According to PET-OMAD-S (machine-learned potential), 2H-silicon carbide in P6_3mc, no. 186 has an atomic volume of 10.4 Å^3/atom. In experiments on SiC (P63mc), the volume is 10.34 Å³/atom (diffraction).
According to SOGGA, cubic ScZrRuPt in F-43m, no. 216 (ε_biax = +1% in the (001) plane) (remark: doubtful) has an energy relative to the unstrained structure of -0.489 meV/atom.
According to r²SCAN+rVV10, tetragonal Mg4Mn4Si3Ge in I4mm, no. 107 (uniaxially strained by +1% along [110]) (remark: not the ground state; doubtful: the cells may be in different spin or electronic states, so their differences needn't come from the stated change) has an atomic volume of 16.0 Å^3/atom.
At the rev-vdW-DF2 level, ScKF4 in P4/mmm shows a ΔHf of -3.60 eV/atom.
At the DFT-r2SCAN level, tetragonal V5Mo2 in I4/mmm, no. 139 (under 5 GPa) shows a mean density of states in a window of roughly ±0.2 eV centred on EF of 1.152 states/eV per atom.
According to B1WC, trigonal ordered Rb0.5Li2.5Bi in P3m1, no. 156 has an atomic volume of 26.6 Å^3/atom.
At the vdW-DF2 level, hexagonal BaZnCu in P-6m2, no. 187 shows an atomic volume of 29.6 Å^3/atom.
At the DFT-PBEsol level, cubic ScZrW4 in F-43m, no. 216 (ε_biax = -1.5% in the (111) plane) shows a mean density of states in a window of roughly ±0.2 eV centred on EF of 0.652 states/eV per atom, an energy relative to the unstrained structure of 9.355 meV/atom and a half-trace of the in-plane stress tensor (compression negative) of -5.649 GPa.
At the DFT (LDA) level, tetragonal aluminum nitride in P4_2/mnm, no. 136 shows a ΔHf of -1.68 eV/atom. When AlN (hexagonal, P63mc) is measured, the formation enthalpy is -318.6 kJ/mol.
According to PET-OMAD-S (machine-learned potential), cubic NbW in Fd-3m, no. 227 has a longitudinal wave velocity of the polycrystalline aggregate of 4.695 km/s, a transverse elastic wave velocity in the polycrystal of 2.193 km/s and a θD^el of 288.8 K.
According to DFT-r2SCAN, orthorhombic indium(I) sulfide in Cmcm, no. 63 has an atomic volume of 24.7 Å^3/atom.
At the DFT-HSE06 level, L12 VPd3 (ε_biax = +2.4% in the (111) plane) (remark: not the ground state) shows a calculated energy gap of 0.00 eV.